Computed values

HSE06 gives C3O6 in P4_12_12 a computed smallest direct gap of 7.03 eV.
r²SCAN predicts that Cs2AgBi in Cmcm has a computed smallest direct gap of 1.16 eV.
r²SCAN gives CoOF in Pmn2_1 a computed smallest direct gap of 0.84 eV.
r2SCAN+rVV10 gives Sb2Se3 in P-1 (ISPIN = 1) a computed smallest direct gap of 0.97 eV. As measured, Sb2Se3 (phase not stated) has a smallest direct gap of 1.17 eV (polycrystal, stoichiometric).
r2SCAN+rVV10 gives LaInSe3 in Cmcm a computed smallest direct gap of 0.80 eV.
HSE06 predicts that GaSbO4 in I4_1/a has a computed smallest direct gap of 2.69 eV.
HSE06 predicts that RbSc3In3(NO2)F20 in P-1 has a computed smallest direct gap of 5.71 eV.
HSE06 gives BiNbReO6 in P2_1/c a computed smallest direct gap of 2.30 eV, a density ρ of 8.64 g cm⁻³ and an energy above the convex hull of competing phases of 53 meV/atom.
HSE06 gives Nb3V3S8 in Pmm2 a computed smallest direct gap of 1.01 eV.
r2SCAN+U+rVV10 predicts that GaRhO2(SeO3) in P2_12_12_1 (ISPIN = 1) has a computed smallest direct gap of 1.45 eV.
HSE06 gives SbS2F6 in P2_1/c a computed smallest direct gap of 3.36 eV.
HSE06 gives Zn3As2 in R-3 a computed smallest direct gap of 0.85 eV. Experiment gives Zn3As2 (I41/acd) a band gap of 1.0 eV.
r²SCAN gives CsNaLiYBi2 in Pmmn a computed smallest direct gap of 1.70 eV.
r2SCAN+rVV10 gives RhVS4 in P4_1 a computed smallest direct gap of 1.00 eV.
HSE06 predicts that zircon-type ZrSiO4 has a computed smallest direct gap of 6.73 eV.
r2SCAN+U+rVV10 gives CoMoF7 in Imma a computed smallest direct gap of 1.38 eV.